Simulation summary

Crystal, Symmetry, Case, Functional, Calculated band gap [eV], measured
R-Nb2O5, C2/m, "(100) surface, 6.4 Å film", RPBE, 1.72, Nb2O5 (phase not stated): band gap 3.4 eV (n-type)
TiSiO₄(100) surface, Pmn2₁, 8.5 Å thick film, DFT (PBE), 2.18, -
Si₂GeO₆, C2, -, HSE06@PBE, 6.69, -
ordered Ga₀.₆Al₀.₄Sb, Imm2, -, HSE06@PBE, 0.87, "Ga0.6Al0.4Sb (alloy, F-43m): band gap 1.16 eV (300 K, cast ingot, p-type 8.6e17 to 2.8e18 cm-3, optical)"
β-InSe, -, "two-dimensional crystal, 2 monolayers", HSE06@PBE, 1.62, "InSe (P63/mmc): band gap 1.34 eV (as the energy of the lowest free exciton, at 17 K, by optical absorption, on a single crystal)"
Al2InGa2P3As2, Cm, "(010) surface, 8.0 Å film", HSE06@PBE, 1.98, -
Ge2SbAlSe5, P3m1, "sheet, 1 layer", hybrid DFT (HSE06), 0.98, -
InAlAsP, P3m1, "(11-20) surface, 4.1 Å film", HSE06@PBE, 2.73, -
CaWO₄(001) surface, I4₁/a, 11.5 Å thick film, HSE06@PBE, 5.78, -
BaSrCuO₂Br(112̄0) surface, R3m, 4.1 Å thick film, hybrid DFT (HSE06), 2.88, -
Y₃Sc₂GaN₆, P2/m, -, optB88-vdW, 0.42, -
Sr2ZrTiO6, P4/mmm, -, r²SCAN0, 5.02, -
AlPS4, I-4, "(100) surface, 5.5 Å film", DFT (PBEsol), 2.78, -
Hf₂ZrSe₆, -, two-dimensional crystal, DFT (PBEsol), 0.38, -
AgCuAl₂(110) surface, P4mm, 4.0 Å thick film, PBE+D3, 0.00, -
W₂MoS₅Se, Cm, -, HSE06@PBE, 1.27, -